Crystal	Space group	Case	Functional	Result	lab value
KSbSe2	C2/c	on the lattice of KSbS2	hybrid DFT (HSE06)	theoretical energy gap 1.56 eV	-
titanium gallium nitride Ti₂GaN	R3̄m, No. 166	-	DFT-LDA	lowest ω_opt(Γ) (< 0 if imaginary) 135.9 1/cm	-
wurtzite BeO	P63mc	-	DFT (r2SCAN)	lowest ω_opt(Γ) (< 0 if imaginary) 338.3 1/cm; orientation-averaged phonon thermal conductivity at room temperature 353.9 W m⁻¹ K⁻¹; lattice thermal conductivity perpendicular to the c axis at room temperature 356.1 W m⁻¹ K⁻¹; lattice thermal conductivity κ_L along c at room temperature 349.6 W m⁻¹ K⁻¹; Tr(κ_L)/3 at room temperature with zero isotopic mass variance 362.1 W m⁻¹ K⁻¹	thermal conductivity = 250 W/(m K) (substrate), thermal conductivity = 370 W/(m K) (bromellite, in the basal plane), thermal conductivity = 2.2 W/(cm K) (ceramic, 99.5% BeO)
SrIrCuZn	R3m	-	MACE-MPA-0 (machine-learned potential)	lowest ω_opt(Γ) (< 0 if imaginary) 63.36 1/cm	-
CdIn2GeAs4	I-42m	-	DFT-LDA	average volume per atom 26.0 Å³/atom	-
SnMo₂CGe₂	I4̄m2, No. 119	-	DFT (PBEsol)	lowest ω_opt(Γ) (< 0 if imaginary) -29.94 1/cm	-
indium vanadium selenide InVSe₂	P6̄m2, No. 187	-	DFT (r2SCAN)	electronic DOS in a window of about ±0.4 eV centered on the Fermi energy 0.536 states/eV per atom	-
intermetallic LaYSn₂	P4/mmm, No. 123	-	DFT (PBEsol)	E_form -0.74 eV per atom	-
TlInCd2F4Cl2	I4mm	at 2 GPa	r2SCAN-L	average volume per atom 20.4 Å³/atom	-
SrBeSbH	P3m1	+3% uniaxial strain along [0001]	DFT (r2SCAN)	theoretical energy gap 1.67 eV	-
thallium vanadium selenide Tl₃VSe₄	I4̄3m, No. 217	under biaxial strain of +4.5% in the (111) plane, other dimensions fixed	hybrid DFT (HSE06)	theoretical energy gap 2.36 eV	-
magnesium silver aluminum sulfide Mg₂AgAlS₄	I4̄2m, No. 121	-	PET-OMAD-S (machine-learned potential)	average volume per atom 21.6 Å³/atom	-
intermetallic Zr₂InAl	I4̄m2, No. 119	-	RPA@r2SCAN	E_form -0.38 eV per atom	-
calcium peroxide	Pna2₁, No. 33	-1% isotropic strain within the (001) plane	DSH	theoretical energy gap 8.24 eV	-
rubidium thallium selenide RbTlSe	R3m, No. 160	-	DFT (r2SCAN)	E_form -0.87 eV per atom	-
B₄PAs₂Sb	R3m, No. 160	-	r2SCANh	theoretical minimum vertical band gap 2.444 eV	-
LaY₄Si₂O₁₂	C2/m, No. 12	-	DFT (PBEsol)	average volume per atom 12.4 Å³/atom	-
intermetallic NiPt	Pm3̄m, No. 221	fixed NiAl cell	DFT (r2SCAN)	electronic DOS in a window of about ±0.2 eV centered on the Fermi energy 1.008 states/eV per atom; mean Fermi velocity ⟨v_F⟩ 3.455 10⁵ m/s; electron spin polarization in an energy window around E_F -46.94 %; largest atomic spin magnetic moment 0.791 μ_B	unstrained Ni0.5Pt0.5 (alloy, Fm-3m): ordered moment = 0.28 μB (for Ni, magnetic diffuse neutron scattering)
intermetallic Rb₂LiBi	Cmcm, No. 63	+1% isotropic strain within the (001) plane	hybrid DFT (HSE06)	lattice parameter a 11.37 angstrom; unit cell dimension b 9.015 angstrom; unit-cell parameter c 6.580 angstrom; theoretical density 3.809 g/cc; mean nearest-neighbour distance 3.293 angstrom; shortest Bi nearest-neighbour distance 2.759 angstrom	-
Ti3LiAl2	Cmmm	-	PET-OMAD-S (machine-learned potential)	Voigt–Reuss–Hill shear modulus 37.64 GPa; E_VRH 98.19 GPa; polycrystalline Poisson's ratio ν (Hill average) 0.304; aggregate compressional wave velocity V_P 6.084 km s⁻¹; polycrystalline shear wave velocity 3.226 km s⁻¹; θ_D^el 429.1 K	-
SrCaPd2O6	Amm2	-	DFT (r2SCAN)	average volume per atom 11.7 Å³/atom	-
ZrSc₂Pt₃Pd₃In₃	Imm2, No. 44	-	LAK	theoretical energy gap 0.00 eV	-
cadmium beryllium telluride Cd₂Be₅Te₇	R3m, No. 160	-	MACE-MPA-0 (machine-learned potential)	elastic constant C44 18.86 GPa; polycrystalline Poisson's ratio ν (Hill average) 0.304; aggregate compressional wave velocity V_P 4.066 km s⁻¹; polycrystalline shear wave velocity 2.157 km s⁻¹; θ_D^el 241.2 K	-
chalcopyrite magnesium germanium phosphide	-	under biaxial strain of +2% in the (100) plane, other dimensions fixed	DFT (r2SCAN)	theoretical minimum vertical band gap 1.850 eV	unstrained MgGeP2 (sphalerite, F-43m): band gap = 2.0 eV